compound, symmetry, case, measured, functional, result
NaCl-type tin arsenide, -, -, a = 5.692 Å (cubic), DFT (PBEsol), lattice parameter a 5.716 Å; density 6.888 g/cm^3; nearest-neighbor distance averaged over all atoms 2.858 Å; minimum first-shell distance around Sn 2.858 Å; longest Sn bond length in the first coordination shell 2.858 Å
AgCuSn, "I4/mmm, no. 139", uniaxially strained by +2% along [110], -, DFT (r2SCAN), lattice parameter a 4.214 Å; cell parameter along the c axis 12.54 Å; density 8.659 g/cm^3; nearest-neighbor distance averaged over all atoms 2.709 Å; minimum first-shell distance around Ag 2.689 Å; longest Ag bond length in the first coordination shell 3.019 Å
InGa3PAs3, Pm, -2.25% uniaxial strain along [010], -, DFT (PBEsol), lattice parameter a 7.049 Å; lattice constant b 3.942 Å; cell parameter along the c axis 7.062 Å; density 5.219 g/cm^3; nearest-neighbor distance averaged over all atoms 2.428 Å; minimum first-shell distance around In 2.521 Å
ordered Mg0.75Zn0.25S, "C2/m, no. 12", -, -, DFT (r2SCAN), lattice parameter a 12.10 Å; lattice constant b 3.650 Å; cell parameter along the c axis 6.327 Å; density 3.217 g/cm^3; nearest-neighbor distance averaged over all atoms 2.566 Å; lattice angle β of the conventional cell 99.92 °
zirconium dioxide, "P42/nmc, no. 137", uniaxially strained by -0.5% along [001], "unstrained ZrO2 (tetragonal, P42/nmc): a = 5.11 Å (face-centred fluorite-type cell), density = 6.09 g/cm³ (ceramic, Y2O3-stabilised)", DFT (PBE), lattice parameter a 3.613 Å; cell parameter along the c axis 5.240 Å; density 5.984 g/cm^3; nearest-neighbor distance averaged over all atoms 2.073 Å; minimum first-shell distance around O 2.073 Å; longest O bond length in the first coordination shell 2.073 Å
GeScSbSe4, "I-4m2, no. 119", uniaxially strained by +1.2% along [001], -, DFT (PBEsol), lattice parameter a 5.550 Å; cell parameter along the c axis 11.07 Å; density 5.407 g/cm^3; nearest-neighbor distance averaged over all atoms 2.729 Å; minimum first-shell distance around Ge 2.775 Å; longest Ge bond length in the first coordination shell 2.869 Å
ordered W0.5Mo0.5O3, "Pm, no. 6", -2% equibiaxial strain in (001), -, rev-vdW-DF2, lattice parameter a 3.765 Å; lattice constant b 3.665 Å; cell parameter along the c axis 7.528 Å; density 6.169 g/cm^3; nearest-neighbor distance averaged over all atoms 1.784 Å; minimum first-shell distance around Mo 1.677 Å
La2NiS4, "I4/mmm, no. 139", uniaxially strained by -2% along [001], -, DFT (PBE), lattice parameter a 4.720 Å; cell parameter along the c axis 14.43 Å; density 4.800 g/cm^3; nearest-neighbor distance averaged over all atoms 2.623 Å; minimum first-shell distance around Ni 2.360 Å; longest Ni bond length in the first coordination shell 2.360 Å
MnP-type PtGe, Pnma, -, "a = 5.732, b = 3.701, c = 6.088 Å (diffraction, on the paper's own axes)", DFT (PBEsol), lattice parameter a 5.740 Å; lattice constant b 3.702 Å; cell parameter along the c axis 6.090 Å; density 13.74 g/cm^3; nearest-neighbor distance averaged over all atoms 2.487 Å; minimum first-shell distance around Ge 2.487 Å
MgCd4Se5, I-4m2, +1% uniaxial strain along [110], -, DFT (PBEsol), lattice parameter a 4.307 Å; cell parameter along the c axis 30.03 Å; density 5.182 g/cm^3; nearest-neighbor distance averaged over all atoms 2.618 Å; minimum first-shell distance around Cd 2.637 Å; longest Cd bond length in the first coordination shell 2.640 Å
SbVP2Br2, P-6m2, -, -, PBE+D3(BJ), lattice parameter a 3.591 Å; cell parameter along the c axis 12.38 Å; density 4.738 g/cm^3; nearest-neighbor distance averaged over all atoms 2.641 Å
Fe3Au, "Pm-3m, no. 221", -, -, DFT (PBEsol), lattice parameter a 3.706 Å; density 11.89 g/cm^3; nearest-neighbor distance averaged over all atoms 2.621 Å
ZrTaNb4N6, C2/m, -1% biaxial strain in the (100) plane, -, DFT (r2SCAN), lattice parameter a 16.44 Å; lattice constant b 3.100 Å; cell parameter along the c axis 5.381 Å; density 9.264 g/cm^3; nearest-neighbor distance averaged over all atoms 2.190 Å; minimum first-shell distance around Zr 2.168 Å
AuCo4GaS8, F-43m, at 8 GPa, -, DFT (PBE), lattice parameter a 9.492 Å; density 5.894 g/cm^3; nearest-neighbor distance averaged over all atoms 2.230 Å; minimum first-shell distance around Au 2.357 Å; longest Au bond length in the first coordination shell 2.357 Å; volumetric strain -6.113 %
ZnS, P3m1, -, "ZnS (wurtzite, P63mc): density = 4.1 g/cm³ (synthetic)", DFT (PBEsol), lattice parameter a 3.787 Å; cell parameter along the c axis 43.35 Å; density 4.206 g/cm^3; nearest-neighbor distance averaged over all atoms 2.320 Å; minimum first-shell distance around Zn 2.319 Å; longest Zn bond length in the first coordination shell 2.325 Å
InGaAl2O6, "R3, no. 146", +1.5% equibiaxial strain in (0001), -, DFT (PBEsol), lattice parameter a 5.083 Å; cell parameter along the c axis 13.43 Å; density 5.547 g/cm^3; nearest-neighbor distance averaged over all atoms 1.931 Å; minimum first-shell distance around O 1.884 Å; longest O bond length in the first coordination shell 2.141 Å
Ni2ZnGe, Fm-3m, -, -, DFT (PBEsol), lattice parameter a 5.728 Å; density 9.025 g/cm^3; nearest-neighbor distance averaged over all atoms 2.480 Å
NbSnSe2Te2, "P2/m, no. 10", -4.5% equibiaxial strain in (001), -, PBE+D3(BJ), lattice parameter a 5.842 Å; lattice constant b 3.509 Å; cell parameter along the c axis 7.260 Å; density 6.975 g/cm^3; nearest-neighbor distance averaged over all atoms 2.675 Å; minimum first-shell distance around Te 2.778 Å
Ag3Cd, "P63/mmc, no. 194", uniaxially strained by +1% along [11-20], -, DFT (PBEsol), lattice parameter a 5.794 Å; cell parameter along the c axis 4.743 Å; density 10.42 g/cm^3; nearest-neighbor distance averaged over all atoms 2.879 Å; minimum first-shell distance around Cd 2.896 Å; longest Cd bond length in the first coordination shell 2.930 Å
α-Eu2GeS4, -, -, "a = 6.639, b = 6.674, c = 8.146 Å (single crystal, 298 K, single-crystal X-ray diffraction, on the paper's own axes)", PBE+U, lattice parameter a 6.736 Å; lattice constant b 6.888 Å; cell parameter along the c axis 8.154 Å; lattice angle β of the conventional cell 107.9 °
ZrTiSn2Se8, "P2/m, no. 10", -, -, PBE+D3(BJ), lattice parameter a 5.918 Å; lattice constant b 3.718 Å; cell parameter along the c axis 13.26 Å; density 5.741 g/cm^3; nearest-neighbor distance averaged over all atoms 2.646 Å; lattice angle β of the conventional cell 91.22 °
ordered NbAs0.5P0.5, "Cm, no. 8", uniaxially strained by -2% along [100], -, DFT (PBE), lattice parameter a 11.83 Å; lattice constant b 3.418 Å; cell parameter along the c axis 6.868 Å; density 7.261 g/cm^3; nearest-neighbor distance averaged over all atoms 2.551 Å; minimum first-shell distance around Nb 2.510 Å
LaBN2, "P-1, no. 2", +1.5% equibiaxial strain in (010), "LaBN2 (P-1): a = 6.613, b = 6.87, c = 7.798 Å (diffraction, on the paper's own axes)", DFT (PBEsol), lattice parameter a 6.650 Å; lattice constant b 6.815 Å; cell parameter along the c axis 7.872 Å; density 5.852 g/cm^3; nearest-neighbor distance averaged over all atoms 1.711 Å; minimum first-shell distance around La 2.390 Å
CuAgAl2Se4, I-4, -2% biaxial strain in the (001) plane, -, DFT (PBEsol), lattice parameter a 5.607 Å; cell parameter along the c axis 11.40 Å; density 5.014 g/cm^3; nearest-neighbor distance averaged over all atoms 2.420 Å; minimum first-shell distance around Cu 2.397 Å; longest Cu bond length in the first coordination shell 2.397 Å
EuNb2O6, "P4/mmm, no. 123", uniaxially strained by -2% along [001], -, DFT (PBEsol), lattice parameter a 3.938 Å; cell parameter along the c axis 7.766 Å; density 5.980 g/cm^3; nearest-neighbor distance averaged over all atoms 2.025 Å; minimum first-shell distance around Nb 1.887 Å; longest Nb bond length in the first coordination shell 1.996 Å
ordered Hf0.5Zr0.5O2, "P-4m2, no. 115", -1.5% equibiaxial strain in (001), -, DFT-LDA, lattice parameter a 3.492 Å; cell parameter along the c axis 5.131 Å; density 8.858 g/cm^3; nearest-neighbor distance averaged over all atoms 2.048 Å; minimum first-shell distance around Hf 2.042 Å; longest Hf bond length in the first coordination shell 2.290 Å
BaHfSi3O9, "P-6c2, no. 188", -, "a = 6.773, c = 10.005 Å (diffraction)", DFT (r2SCAN), lattice parameter a 6.763 Å; cell parameter along the c axis 10.01 Å; density 4.556 g/cm^3; nearest-neighbor distance averaged over all atoms 1.733 Å
MgDyCr, Pnma, -, -, DFT (PBE), lattice parameter a 6.796 Å; lattice constant b 4.586 Å; cell parameter along the c axis 8.956 Å
ordered InSe0.875S0.125, "P3m1, no. 156", -, -, PBE+D3(BJ), lattice parameter a 4.025 Å; cell parameter along the c axis 33.01 Å; density 5.391 g/cm^3; nearest-neighbor distance averaged over all atoms 2.648 Å
CrVO3, R3c, +0.5% biaxial strain in the (0001) plane, -, DFT (PBEsol), lattice parameter a 4.842 Å; cell parameter along the c axis 13.87 Å; density 5.341 g/cm^3; nearest-neighbor distance averaged over all atoms 1.940 Å; minimum first-shell distance around V 1.937 Å; longest V bond length in the first coordination shell 2.008 Å
ordered Sn0.5Si0.5O2, "P-421m, no. 113", -, -, DFT (PBE), lattice parameter a 4.525 Å; cell parameter along the c axis 5.975 Å; density 5.722 g/cm^3; nearest-neighbor distance averaged over all atoms 1.847 Å
SrBi2SnO6, "R32, no. 155", -, -, DFT (PBE), lattice parameter a 6.151 Å; cell parameter along the c axis 15.83 Å; density 6.917 g/cm^3; nearest-neighbor distance averaged over all atoms 2.148 Å